Calculated properties

At the PBEsol level, BaCdAsF (P4/nmm) (-0.75% uniaxial strain along [001]) (remark: without LO-TO splitting) shows a top optical phonon of 253 cm⁻¹. At the PET-OMAD-S (machine-learned potential) level, BaCu₂GeS₄ (I222) (remark: without LO-TO splitting) shows a top optical phonon of 371 cm⁻¹. According to r2SCAN, TaZrInAl (P4mm) has a calculated band gap of 0.00 eV. According to PBEsol, MgCd₂Zn₄Te₇ (R3m) (at 4 GPa) has a volume of 28.2 Å³ per atom. According to r2SCAN, Mo₂Ta₂S₃Te₅ (P3m1) (on the lattice of Mo2V2S3Te5) has a net moment of 0.13 μB per atom. At the r2SCAN level, NaErTe₂ (R-3m) shows a shear modulus (Hill average) of 20.07 GPa, a Young's modulus (Hill average) of 49.79 GPa, an elastic constant C11 of 68.33 GPa, an elastic constant C12 of 17.14 GPa, an elastic constant C13 of 18.85 GPa and an elastic constant C33 of 45.46 GPa. At the SCAN+rVV10 level, MnSn₆ (Cmcm) shows a net moment of 0.54 μB per atom. According to r2SCAN+D3(BJ), In₃GaTeSe₂S (P1) has an energy of formation of -0.61 eV per atom. According to MACE-MPA-0 (machine-learned potential), Pb₂Sc₂O₅ (C2/m) (remark: without LO-TO splitting) has a top optical phonon of 613 cm⁻¹. At the optB88-vdW level, SrRh₄P₃ (P4/mmm) shows a calculated band gap of 0.00 eV. According to PBEsol, SnMo₃S₂Se₆ (P3m1) (remark: doubtful: it includes the strain energy of another functional's geometry) has an energy of formation of -0.54 eV per atom. According to PET-OMat-S (machine-learned potential), Ba₂CaNAs (P4/mmm) has an elastic constant C44 of 32.75 GPa, a Poisson's ratio (Hill average) of 0.204, a longitudinal speed of sound in a polycrystal of 4.370 km/s, a transverse speed of sound in a polycrystal of 2.665 km/s and an elastic Debye temperature of 284.0 K. According to SOGGA, HfZr3Ti3Ga (P3m1) has an energy of formation of -0.08 eV per atom. At the HSE06+D3 level, C₄H₅N₃O₂ (P1) (at 4 GPa) shows a calculated smallest direct gap of 2.973 eV and a hole mass (harmonic mean over directions) of 1.277 m_e. At the r2SCAN level, SnGe₄Se₃Te₂ (I4mm) (+2% biaxial strain in the (110) plane) shows a hole mass (harmonic mean over directions) of 0.141 m_e, an energy relative to the unstrained cell of 6.685 meV/atom and a mean in-plane stress, positive in tension of 2.060 GPa. According to MS1, CGa₄Cl₆O (R3m) has a hole mass (harmonic mean over directions) of 1.141 m_e. According to PBEsol, Sr3MnN3 (P63/m) (-0.5% biaxial strain in the (0001) plane) has a net moment of 0.17 μB per atom. At the LDA (VWN) level, PbSnS₂ (Amm2) (+1% biaxial strain in the (001) plane) shows a calculated smallest direct gap of 0.757 eV. At the HSEsol level, TiFePb2O6 (Fm-3m) shows a net moment of 0.20 μB per atom. At the AM05 level, indium(III) hydride (InH₃) (R-3c) (at 10 GPa) shows a calculated band gap of 0.00 eV. At the r2SCAN+D3(BJ) level, C₁₀H₅Cl₂NO₂ (P-1) (at 1 GPa) shows a volume of 10.5 Å³ per atom. In experiments on C10H5Cl2NO2 (P-1) at ambient pressure, the volume is 11.82 Å³/atom (173 K, diffraction). According to HSE06+D3, C₆H₄BrNO (P2₁/c) (at 4 GPa) has a calculated band gap of 3.89 eV. According to PBEsol, Ba₂CuP₂ (Cmc2₁) (+4.5% shear strain between [100] and [001]) has a density of states within about 0.2 eV of the Fermi level of 0.616 states/eV per atom, an energy relative to the unstrained cell of 3.059 meV/atom and a shear stress of 0.756 GPa. At the PET-OMAD-S (machine-learned potential) level, InGa₅B₂P₈ (R3m) (+1.6% uniaxial strain along [0001]) shows a volume of 18.6 Å³ per atom. At the rVV10 level, α-oxygen (O) (-4.5% biaxial strain in the (100) plane) (remark: doubtful) shows a hole mass (harmonic mean over directions) of 4.270 m_e. According to r2SCAN, Ba₃Li₃CdAu₄ (Cm) has a density of states within about 0.4 eV of the Fermi level of 0.495 states/eV per atom. According to HSEsol, C₂₀H₂₈Br₂O₄ (P2₁/c) has a calculated smallest direct gap of 4.976 eV. According to SG4, AuAgF5 (P-1) has a calculated band gap of 0.00 eV. At the SevenNet-l3i5 (machine-learned potential) level, MoAu5 (P2/m) (-1.6% biaxial strain in the (001) plane) shows an energy relative to the unstrained cell of 1.276 meV/atom and a mean in-plane stress, positive in tension of -0.729 GPa. At the PBEsol level, Ir3PdNi4 (Pmm2) shows a volume of 12.4 Å³ per atom. At the PBEsol level, MnPt2Co3 (C2/m) shows a lowest optical phonon at the zone centre (negative if imaginary) of 90.33 cm⁻¹. According to LDA, PdTeBr (C2/m) (remark: doubtful: it includes the strain energy of another functional's geometry) has an energy of formation of -0.46 eV per atom.